Pb(HCO2)2 (P212121): theory against experiment

Volume
- calculated, r2SCAN+rVV10: 11.4 Å³/atom
- expt.: 11.78 Å³/atom (297 K, diffraction)